First-principles data

| compound | symmetry | case | functional | volume [Å³/atom] | experiment |
|---|---|---|---|---|---|
| Sn₃Ge₂SiN₈ | Pm | +0.75% uniaxial strain along [100] | DFT-PBE | 14.2 | - |
| CaBaNI | Pmm2 | at 4 GPa | DFT-PBE | 31.3 | - |
| WMoN2 | Pmm2 | -2% biaxial strain in the (100) plane | MACE-MPA-0 (machine-learned potential) | 9.6 | - |
| HgY | Pm3̄m | - | DFT-PBEsol | 24.6 | volume 24.92 Å³/atom (diffraction) |
| In2AlAsSb2 | Imm2 | at 3 GPa | DFT-PBE | 29.9 | - |
| WHfN₂ | P6̄m2 | - | DFT-PBEsol | 10.8 | - |
| Zn₅HgS₄Se₂ | Cm | +0.5% biaxial strain in the (001) plane | Stillinger-Weber (force field) | 21.9 | - |
| Zn2SSe | R3m | - | PET-MAD-S 1.6 (machine-learned potential) | 21.1 | - |
| Pt₁₀SrBa | P6/mmm | -2% biaxial strain in the (0001) plane | PET-MAD-S 1.6 (machine-learned potential) | 18.5 | - |
| GeSi2O6 | C2 | - | DFT-PBEsol | 13.1 | - |
| CuNi4FeS8 | F-43m | +1% uniaxial strain along [111] | DFT-PBEsol | 14.5 | - |
| KRbCl₂ | P4/mmm | - | PET-OMAD-S (machine-learned potential) | 27.7 | - |
| Ge₉C | Cm | - | DFT-PBE | 21.7 | - |
| In₃Cu | P4/mmm | - | DFT-PBE | 22.5 | - |
| rocksalt germanium(II) selenide | Fm3̄m | - | DFT-PBEsol | 21.4 | GeSe (Pnma): volume 22.91 Å³/atom (diffraction) |
| double perovskite caesium silver indium bromide | Fm3̄m | at 6 GPa | PBEsol+D3(BJ) | 27.5 | - |
| 4H-germanium | - | - | DFT-PBEsol | 23.0 | Ge (Fd-3m): volume 22.63 Å³/atom (diffraction) |
| Bi₂Ba₃O₆ | I4/mmm | - | DFT-PBEsol | 19.0 | - |
| Ni₅Pt₃Ge₃Si₅ | Pm | +0.5% biaxial strain in the (001) plane | SevenNet-l3i5 (machine-learned potential) | 13.9 | - |
| BiNaTe₂ | P4/mmm | - | DFT-PBE | 32.3 | - |
| Cu (copper) | I4/mmm | at 9 GPa | DFT-PBEsol | 10.8 | Cu (Fm-3m) at ambient pressure: volume 11.81 Å³/atom (diffraction) |
| LaTaO₄ (lanthanum orthotantalate) | Cmc2₁ | - | PET-OMAD-S+D3(BJ) (machine-learned potential) | 13.8 | volume 13.70 Å³/atom (diffraction) |
| rutile titanium(IV) oxide | - | +1.5% biaxial strain in the (100) plane | DFT-PBE | 10.8 | unstrained TiO2 (P42/mnm): volume 10.41 Å³/atom (diffraction) |
| Zn₃CdSe₂Te₂ | Pm | at 0.5 GPa | MACE-MPA-0+D3(BJ) (machine-learned potential) | 26.6 | - |
| Al₂Zn₂O₅ | P6₃/mmc | at 8 GPa | DFT-PBEsol | 9.8 | - |
| In₃P₂Sb | I4̄m2 | - | DFT-PBEsol | 28.2 | - |
| SnSSe | P3m1 | P3m1 order with 20% unlike pairs | r2SCAN+D3(BJ) | 24.6 | - |
| Mg₄CdO₅ | I4̄m2 | - | SCAN | 12.6 | - |
| Ag₃Sb | Pm3̄m | at 15 GPa | PET-OMat-S (machine-learned potential) | 17.2 | Ag3Sb (Pmm2) at ambient pressure: volume 18.93 Å³/atom (diffraction) |
| NbZr₂TiSi₄ | Pmm2 | - | DFT-PBEsol | 16.5 | - |
| Zn4S3Te | Cm | at 6 GPa | Stillinger-Weber (force field) | 20.8 | - |
| In₃TlCoCa | Pmma | - | DFT-PBE | 23.4 | - |